| formula | space group | case | observed | functional | remark | volume [Å³/atom] |
|---|---|---|---|---|---|---|
| magnesium zinc oxide MgZn5O6 | Cm | -2.4% uniaxial strain along [100] | - | MACE-MPA-0+D3(BJ) (machine-learned potential) | - | 12.0 |
| SrCa | Pmma | - | - | PET-OMat-S (machine-learned potential) | - | 48.3 |
| wurtzite CuCl | - | +1% uniaxial strain along [1-100] | unstrained CuCl (P63mc): volume 21.25 Å³/atom (diffraction) | PBE+D3(BJ) | - | 19.4 |
| tantalum niobium vanadium oxide Ta2NbVO10 | Pm | +1% uniaxial strain along [100] | - | r2SCAN meta-GGA | - | 13.5 |
| rhombohedral BaTiO3 | - | +0.8% biaxial strain in the (0001) plane | unstrained BaTiO3 (R3m): volume 12.83 Å³/atom (diffraction) | optB86b-vdW+U | doubtful | 13.3 |
| thorium silicide Th3Si2 | P4/mbm | +1% biaxial strain in the (100) plane | unstrained Th3Si2 (P4/mbm): volume 25.50 Å³/atom (diffraction) | DFT (PBEsol) | - | 25.0 |
| aluminum oxide Al2O3 | R3m | - | Al2O3 (R-3c): volume 8.47 Å³/atom (diffraction) | DFT (PBE) | - | 9.3 |
| Hf4Ta3 intermetallic | Imm2 | - | - | AM05 | - | 19.8 |